First-principles data

SnGeTi₂O₈ in P3, trigonal, at 3 GPa by rigid-ion Morse (force field) (remark: doubtful: it relaxed to a cell whose proportions differ from the given one's by over 8%) -> cell volume per atom 22 A^3/atom
Mo3ReS5Se3 in P3m1, +3% uniaxial strain along [1-100], other dimensions held by PBE+D3(BJ) -> net spin moment 0.0 μB/atom
molybdenum digermanide in Pnma, orthorhombic, uniaxially strained by +3% along [001] by PBEsol -> mean density of states in a window of roughly ±0.4 eV centred on E_F 0.167 states/eV per atom
Ba8As4OH2 in I4/mmm by r2SCAN -> K_0 39 GPa
calcite-type sodium nitrate by HSE03 -> computed direct band gap 4.970 eV
Sn2CdS3 in P-3m1, on the lattice of Sn2GeS3 by LDA+SOC (remark: doubtful: the gap is so narrow that the bands may be crossed or inverted) -> computed direct band gap 0.180 eV
Al3PAs2 in Imm2 by GFN1-xTB (tight binding) -> cell volume per atom 21 A^3/atom
WNb₂ in P3̄m1, trigonal by PBE -> cell volume per atom 17 A^3/atom
GaAl₇P₈ in Pm, monoclinic by GFN1-xTB (tight binding) -> cell volume per atom 22 A^3/atom
Pt₃PdGe₂Si₂ in Pm, monoclinic, +2% biaxial strain parallel to (001) by PBEsol -> longest Ge–X distance (X = first-shell neighbor) 3.024 angstrom, lattice strain Δd/d_0 of the (001) planes -2.083 %
rutile VO2 in P42/mnm by PBE -> mean density of states in a window of roughly ±0.2 eV centred on E_F 0.490 states/eV per atom, spin polarization near E_F 93.15 %, largest on-site spin moment 0.923 Bohr magnetons
IrCu in P-6m2, +1.5% biaxial strain in the (0001) plane by PBEsol (remark: without LO-TO splitting) -> highest optical phonon frequency at Γ 250 cm^-1
Sc₃InAlN₅ in R3m, rhombohedral by PBE -> K_0 198 GPa
Hf₂GeSiTe₂ in P4̄m2, tetragonal by PBEsol (remark: doubtful) -> mean density of states in a window of roughly ±0.2 eV centred on E_F 0.093 states/eV per atom
Li₂MgCrF₇ in Ima2, orthorhombic by PBE+U -> largest on-site spin moment 2.910 Bohr magnetons
TaCrMo₂N₄ in P6̄m2, hexagonal, uniaxially strained by -0.75% along [112̄0] by PET-OMat-S (machine-learned potential) -> cell volume per atom 10 A^3/atom
GeSi₂C₂ in R3m, rhombohedral by LDA -> cell volume per atom 12 A^3/atom
4H-silicon carbide by HSE06@PBE -> computed band-gap energy 3.2 eV [experimental value: band gap = 3.26 eV (4H polytype)]
NbRuCoAl in P4mm, -2.4% biaxial strain in the (001) plane, other dimensions held by PBEsol (remark: without LO-TO splitting) -> highest optical phonon frequency at Γ 398 cm^-1
Al₃GaO₆ in R3, rhombohedral by PBEsol -> computed band-gap energy 4.8 eV [experimental value: Al3GaO6 (alloy, R-3c): band gap = 7.88 eV (film, XPS energy-loss onset)]
NaMg2As2 in R-3m by rev-vdW-DF2 (remark: doubtful) -> c-axis length 20.24 angstrom
ScYO₃ in P3m1, trigonal, at 10 GPa by PBE -> cell volume per atom 12 A^3/atom
Pt2P in P4/nmm by SevenNet-l3i5 (machine-learned potential) (remark: doubtful: it relaxed to a cell whose proportions differ from the given one's by over 8%) -> lowest ω_opt(Γ) (< 0 if imaginary) -40.75 cm^-1
Y₂Sc₃In₂N₇ in R3m, rhombohedral, +0.5% biaxial strain parallel to (0001) by PBEsol -> cell volume per atom 13 A^3/atom